{"formula": "CoAg3", "sg": "R-3m", "xc": "EAM (force field)", "shear modulus (Hill average) [GPa]": 42.02, "Young's modulus (Hill average) [GPa]": 112.9, "elastic constant C11 [GPa]": 194.3, "elastic constant C12 [GPa]": 92.74, "elastic constant C13 [GPa]": 77.41, "elastic constant C33 [GPa]": 194.5}
{"formula": "AlH3", "sg": "R-3c", "xc": "LDA", "volume [Å³/atom]": 7.8, "measured": "AlH3 (Pnnm): volume 9.52 Å³/atom (293 K, diffraction)"}
{"formula": "ordered PtS₀.₂₅Se₁.₂₅Te₀.₅", "sg": "P3m1, #156", "xc": "LDA", "density of states within about 0.4 eV of the Fermi level [states/eV per atom]": 0.312}
{"formula": "zirconium silicate", "sg": "F-43m, #216", "xc": "HSE06", "computed smallest direct gap [eV]": 6.397}